Computed values

SnSi5 (P21/m) was studied in HSE03, where its theoretical bandgap equals 0.62 eV.
Within SCAN, Mg4S2SeTe (P3m1) is found to have an electron effective mass of 0.25 m_e.
ZnIn$_{2}$O$_{4}$ (zinc indate) (Pnma) (-1.2% uniaxial strain along [100]) was studied in MACE-MPA-0 (machine-learned potential), where its ΔE vs. the undeformed cell equals 0.974 meV per atom and its stress along the uniaxial loading direction (positive for tension) equals -1.900 GPa.
Within GGA-PBE, In3Al3P5As (Pmm2) is found to have an electron effective mass of 0.13 m_e.
Within revPBE, ScNbO$_{4}$ (scandium orthoniobate) (P-4m2) (remark: doubtful: it includes the strain energy of another functional's geometry) is found to have a formation energy from the elements of -2.76 eV/atom.
F$_{14}$GeSiTl$_{6}$ (Cmmm) (at 3 GPa) was studied in r²SCAN, where its hole eff. mass (directional harmonic avg.) equals 1.120 m_e.
Within PET-OMat-S (machine-learned potential), Sc$_{5}$In$_{2}$N$_{7}$ (scandium indium nitride) (I4/mmm) (at 9 GPa) is found to have a cell volume per atom of 11.5 Å³/atom.
FePt$_{2}$Ni$_{5}$ intermetallic (P4/mmm) (+0.75% biaxial strain in the (001) plane) was studied in GGA-PBEsol, where its net magnetic moment μ equals 0.84 μB per atom.
Within PET-MAD-S 1.6 (machine-learned potential), AgClSeSr (P4/nmm) is found to have a cell volume per atom of 24.5 Å³/atom.
RuNiAl$_{2}$ intermetallic (P4/mmm) (-3% biaxial strain in the (001) plane) was studied in GGA-PBE, where its lattice constant a equals 2.912 Å, its lattice constant c equals 5.874 Å, its calculated density equals 7.127 g/cm³, its avg. NN distance r$_{NN}$ equals 2.524 Å, its shortest Al–neighbor distance in the first coordination shell equals 2.519 Å and its longest Al–X distance (X = first-shell neighbor) equals 2.970 Å.
KLaTe$_{2}$ (potassium lanthanum telluride) (R-3m) (-2% uniaxial strain along [1-100]) was studied in GGA-PBEsol, where its stress along the uniaxial loading direction (positive for tension) equals -0.756 GPa.
Within GGA-PBEsol, ordered Mg$_{0.6}$Zn$_{0.4}$O (Immm) is found to have a formation energy from the elements of -2.25 eV/atom.
Li$_{2}$TaNbO$_{6}$ (lithium tantalum niobium oxide) (Fm-3m) (at 10 GPa) was studied in mBJ (remark: doubtful), where its electron effective mass equals 0.52 m_e.
Within GGA-PBEsol, ScGaO$_{3}$ (scandium gallium oxide) (P6$_{3}$/mmc) is found to have a theoretical smallest valence-to-conduction band gap at the same k-point of 2.704 eV.
zinc-blende indium monoarsenide (+1.5% biaxial strain in the (110) plane) was studied in GFN1-xTB (tight binding), where its ΔE vs. the undeformed cell equals 2.797 meV per atom and its direction-averaged in-plane stress σ$_{ip}$ (positive for tension) equals 1.082 GPa.
KAuS (potassium gold sulfide) (Cmcm) (-1.6% uniaxial strain along [001]) was studied in AM05, where its cell volume per atom equals 28.5 Å³/atom. Experimentally, unstrained KAuS (Cmcm) has a volume of 26.89 Å³/atom (diffraction).